First-principles data

When MgPd5As (space group P4/mmm, #123) is calculated with PBEsol, the wavenumber of the lowest-lying optical phonon at the Brillouin zone centre (negative if imaginary) is 94.41 cm^-1.
When CaInGeH (space group P3m1, #156) is calculated with optB88-vdW, the volume per atom is 20.4 Å3/atom.
When Ti2IrSi2 (space group Immm, #71) is calculated with AM05 (remark: doubtful: the average over energy may be far from the value at the Fermi level itself, and can even change the other way), the near-Fermi-level density of states (DOS, window half-width ≈ 0.4 eV) is 0.728 states/eV per atom.
When Mg2TeSe (space group P4/mmm, #123) (1 + 1 superlattice) is calculated with r2SCAN, the volume per atom is 23.5 Å3/atom.
We ran HSE06 on BaFBr (space group P-6m2, #187) (on the lattice of BaFI) and found that its computed min. direct gap is 5.516 eV. In the lab, unstrained BaFBr (P4/nmm) shows a band gap of 8.3 eV (excitation spectrum threshold).
We ran PBEsol on Ba4BiAsO8 (space group Cmmm, #65) (+1.5% uniaxial strain along [100]) and found that its volume per atom is 16.5 Å3/atom.
We ran optPBE-vdW on ZrTiPd (space group P4/nmm) (+1.6% biaxial strain in the (001) plane) and found that its volume per atom is 18.4 Å3/atom.
We ran r2SCAN on MgZnSSe (space group Pmm2) (at 2 GPa) and found that its average κ_L at 300 K is 16.08 W/mK and its orientation-averaged phonon thermal conductivity at 300 K for isotopically pure material is 17.07 W/mK.
When Nb3Bi (space group Pm-3n, #223) is calculated with PBEsol, the Poisson's ratio from the Hill-averaged bulk and shear moduli is 0.314, the longitudinal sound velocity v_l (polycrystalline) is 5.029 km s⁻¹, the polycrystalline shear wave velocity is 2.621 km s⁻¹ and the Θ_D (elastic) is 329.1 K.
We ran PBEsol on Mg2TaCu (space group I4/mmm, #139) and found that its electrical resistivity at 300 K is 31.1 micro-ohm cm.
When GaAl3N3P (space group Amm2, #38) is calculated with PET-OMat-S+D3(BJ) (machine-learned potential), the K_0 is 146 GPa.
We ran PET-MAD-S 1.6 (machine-learned potential) on Ti2ZnN MAX phase (+2% biaxial strain in the (0001) plane, other dimensions held) and found that its wavenumber of the lowest-lying optical phonon at the Brillouin zone centre (negative if imaginary) is 78.32 cm^-1.
We ran vdW-DF2 on SnWS2Te2 (space group P3m1, #156) and found that its formation enthalpy is -0.18 eV/atom.
When Ni5Si (space group Cmmm, #65) is calculated with MS-PBEl, the computed E_gap is 0.00 eV.
We ran TPSSh on GaAl5SbAs5 (space group P3m1, #156) (-3% biaxial strain in the (0001) plane) and found that its computed min. direct gap is 0.994 eV, its strain energy per atom is 22.50 meV/atom and its average of the two in-plane principal stresses (tension taken as positive) is -5.166 GPa.
When ZrTiTe4 (space group P2/m, #10) is calculated with rVV10, the lattice constant a is 6.650 Å, the b is 3.926 Å, the unit-cell edge length c is 6.816 Å, the crystallographic density D_x is 6.060 g/cm³, the average distance from each atom to its closest neighbor is 2.843 Å and the conventional-cell β is 90.04 °. Experiment gives it c = 6.55 Å (X-ray diffraction, on the paper's own axes).
When Zr2RuSi2 (space group P4/mbm, #127) is calculated with PET-OMat-S (machine-learned potential), the G_VRH is 96.44 GPa, the Young's modulus (Voigt–Reuss–Hill average) is 242.5 GPa, the elastic stiffness constant C11 is 281.3 GPa, the elastic stiffness constant C12 is 151.7 GPa, the elastic stiffness constant C13 is 98.39 GPa and the elastic stiffness constant C33 is 250.7 GPa.
When Al4N2AsSb (space group Pmm2, #25) is calculated with SCAN, the near-Fermi-level density of states (DOS, window half-width ≈ 0.4 eV) is 0.173 states/eV per atom.
When Cu2AgZn (space group P4/mmm, #123) is calculated with r2SCAN, the wavenumber of the lowest-lying optical phonon at the Brillouin zone centre (negative if imaginary) is 121.9 cm^-1.
When Ba3As2 (space group P-3m1, #164) is calculated with MACE-MPA-0 (machine-learned potential) (remark: doubtful: it relaxed to a cell whose proportions differ from the given one's by over 8%), the formation enthalpy is -1.06 eV/atom.
We ran PBEsol on LiBaAs (space group P-6m2, #187) and found that its volume per atom is 26.2 Å3/atom.
When BaAl2SnO6 (space group R-3) is calculated with PBEsol, the K_0 is 110 GPa.
When BaZrAs2 (space group P6_3/mmc, #194) is calculated with r2SCAN, the crystallographic density D_x is 5.861 g/cm³, the average distance from each atom to its closest neighbor is 2.900 Å, the lattice constant a is 4.087 Å, the unit-cell edge length c is 14.82 Å and the Zr-site bond length averaged over the 6 nearest neighbours is 2.786 Å.
When Ta2NbCo6Ga3 (space group Immm, #71) is calculated with r2SCAN, the crystallographic density D_x is 10.88 g/cm³, the average distance from each atom to its closest neighbor is 2.558 Å, the lattice constant a is 4.183 Å, the b is 5.914 Å, the unit-cell edge length c is 12.55 Å and the average distance between Ta and its 8 nearest neighbours is 2.559 Å.